First-principles data

## orthorhombic CaAg2GeS4 in I222
DFT (r2SCAN) results
ΔH_f: -0.84 eV/atom

## orthorhombic SnSi7C2Ge6 in Imm2
MACE-MPA-0 (machine-learned potential) results
polycrystalline shear modulus in the Voigt-Reuss-Hill approximation: 27.45 GPa
aggregate Young's modulus Y (VRH): 72.69 GPa
isotropic Poisson ratio (VRH): 0.324
estimated Vickers hardness (empirical correlation): 4.145 GPa
isotropic aggregate V_P: 5.028 km s⁻¹
v_t (polycrystal): 2.565 km s⁻¹

## cubic ScCu2Zn in Fm-3m
optB88-vdW results
density of states N(E) averaged over approximately E_F ± 0.2 eV: 0.659 states/eV per atom
avg. Fermi velocity v_F: 4.691 10⁵ m/s

## CaAl2Se4 in I422
DFT (r2SCAN) results
ε(0): 14.2

## trigonal In2Ga2As3Sb in P3m1
DFT-LDA results
polycrystalline shear modulus in the Voigt-Reuss-Hill approximation: 28.51 GPa
aggregate Young's modulus Y (VRH): 73.61 GPa
C11: 96.21 GPa
C12: 42.80 GPa
C13: 30.85 GPa
C33: 128.6 GPa

## Zr6C in P-31m
PET-MAD-S 1.6 (machine-learned potential) results
ΔH_f: -0.26 eV/atom

## pyrochlore Lu2V2O7, at 6 GPa
MACE-MPA-0 (machine-learned potential) results
volume: 11.0 Å^3/atom

## tetragonal PdRh2 in I4/mmm
PBEsol+SOC results
density of states N(E) averaged over approximately E_F ± 0.2 eV: 1.770 states/eV per atom

## cubic WMnFeAl in F-43m
optB88-vdW results
remark: without LO-TO splitting
highest phonon wavenumber at q = 0 (without LO–TO splitting): 340 cm-1

## orthorhombic TiTaWMo in Cmm2
r²SCAN+SOC results
volume: 16.3 Å^3/atom

## cubic CoGaGe in F-43m
RPA@r²SCAN results
ΔH_f: -0.08 eV/atom

## rhombohedral calcium zirconate (CaZrO3) in R-3c
DFT-LDA results
volume: 12.7 Å^3/atom
lab value: CaZrO3 (Pm-3m): volume = 12.99 Å³/atom (diffraction)